DFT results

When the tantalum niobium tungsten selenide TaNbWSe6 in #8 is calculated with LDA (remark: doubtful: it includes the strain energy of another functional's geometry), the ΔE_f is -0.75 eV/atom.
We ran PET-OMAD-S (machine-learned potential) on In3P2Sb in P3m1 and found that its ΔE_f is -0.11 eV/atom.
When ordered Mg0.5Zn0.5Sn0.5Ge0.5O3 in #146 is calculated with RPBE, the ΔE_f is -1.66 eV/atom.
When YAlO3 in R32 is calculated with SevenNet-l3i5 (machine-learned potential), the ΔE_f is -3.08 eV/atom. As measured, YAlO3 (perovskite, Pnma) has a formation enthalpy of -1813.4 kJ/mol, or -3.7589 eV/atom (298 K).
When ordered In0.5GaAl0.5AsN in #8 is calculated with LDA (remark: doubtful: it includes the strain energy of another functional's geometry), the ΔE_f is -0.31 eV/atom.
We ran PBEsol on the yttrium scandium niobium oxide YScNb2O8 in #3 and found that its ΔE_f is -3.22 eV/atom.
We ran MACE-MPA-0 (machine-learned potential) on TiSnGe4Si2O16 in #25 and found that its ΔE_f is -2.17 eV/atom.
When ordered Ta0.5Nb0.5S2 in #10 is calculated with optB88-vdW (remark: doubtful: it includes the strain energy of another functional's geometry), the ΔE_f is -1.27 eV/atom.
We ran PET-OMAD-S (machine-learned potential) on the yttrium aluminum scandium nitride YAl2Sc4N7 in #12 and found that its ΔE_f is -1.72 eV/atom.
When Ni3Sn4 in C2/m is calculated with LDA (remark: doubtful: it includes the strain energy of another functional's geometry), the ΔE_f is -0.21 eV/atom. In experiments on Ni3Sn4 (C2/m), the formation enthalpy is -168 kJ/mol (solution calorimetry in liquid tin).
We ran LDA on Ge3SSeTe in Cm (remark: doubtful: it includes the strain energy of another functional's geometry) and found that its ΔE_f is -0.24 eV/atom.
We ran PET-OMat-S (machine-learned potential) on CrPS4 in #12 (remark: doubtful: it includes the strain energy of another functional's geometry) and found that its ΔE_f is -0.44 eV/atom.